DFT results

cubic TiS2, Rh incorporated on the Ti sublattice, 1 in every 16 substituted; r2SCAN meta-GGA; unit cell dimension a 9.783 Å; avg. dopant–NN distance (6 neighbors) 2.414 Å; volume change per atom -0.831 %
ThFeH6 (R-3m, rhombohedral), Lu incorporated on the Th sublattice, 1 in every 4 substituted; DFT (PBEsol); unit cell dimension a 4.353 Å; cell parameter along the c axis 10.66 Å; avg. dopant–NN distance (12 neighbors) 2.346 Å; volume change per atom -1.675 %
NbRhNi4 (F-43m, cubic), Fe incorporated on the Rh sublattice, 1 in every 4 substituted; r2SCAN meta-GGA; unit cell dimension a 6.607 Å; avg. dopant–NN distance (16 neighbors) 2.765 Å
NiAs-type AlAs; r2SCAN meta-GGA; unit cell dimension a 3.751 Å; cell parameter along the c axis 5.934 Å
Ba2P7I (P21/m, monoclinic), Se incorporated on the P sublattice (site 5 of 5), 1 in every 28 substituted; HSE06 hybrid DFT; unit cell dimension a 6.388 Å; b-axis length 7.013 Å; cell parameter along the c axis 12.22 Å; avg. dopant–NN distance (3 neighbors) 2.637 Å; volume change per atom 0.372 %
Mg2FeO4 (I41/amd, tetragonal), Co incorporated on the Mg sublattice, 1 in every 8 substituted; DFT (PBEsol); unit cell dimension a 5.861 Å; cell parameter along the c axis 8.242 Å; avg. dopant–NN distance (6 neighbors) 1.894 Å; volume change per atom -1.378 %
Pd2AuIn (P4/mmm, tetragonal), Ni incorporated on the Au sublattice, 1 in every 8 substituted; r2SCAN meta-GGA; unit cell dimension a 4.126 Å; cell parameter along the c axis 3.859 Å; avg. dopant–NN distance (12 neighbors) 2.800 Å; volume change per atom -1.148 %
Ca3WO6 (R-3, rhombohedral), vanadium incorporated on the W sublattice (site 1 of 2), 1 in every 4 substituted; r2SCAN meta-GGA; unit cell dimension a 9.361 Å; cell parameter along the c axis 10.86 Å; avg. dopant–NN distance (6 neighbors) 1.879 Å; volume change per atom -0.896 %
HfPdNiAl (P63mc, hexagonal), Cu incorporated on the Ni sublattice, 1 in every 8 substituted; r2SCAN meta-GGA; unit cell dimension a 4.171 Å; cell parameter along the c axis 8.285 Å; avg. dopant–NN distance (11 neighbors) 2.716 Å; volume change per atom 0.370 %
CsCl-type RuSi, Ir incorporated on the Ru sublattice, 1 in every 16 substituted; r2SCAN meta-GGA; unit cell dimension a 2.918 Å; avg. dopant–NN distance (8 neighbors) 2.558 Å; volume change per atom 0.484 %
Mg2Y3In (P-3m1, trigonal), Cd incorporated on the In sublattice, x_Cd = 16.7%; r2SCAN meta-GGA; unit cell dimension a 5.347 Å; cell parameter along the c axis 6.559 Å; avg. dopant–NN distance (8 neighbors) 3.258 Å; volume change per atom 0.051 %
Ba3IrC3N3 (P63/m, hexagonal); r2SCAN meta-GGA; unit cell dimension a 9.264 Å; cell parameter along the c axis 5.794 Å; mass per unit volume 5.261 g/cm³; average nearest-neighbor distance 1.753 Å; smallest interatomic separation 1.231 Å; vs measured: a = 9.228, c = 5.788 Å (293 K, neutron powder diffraction)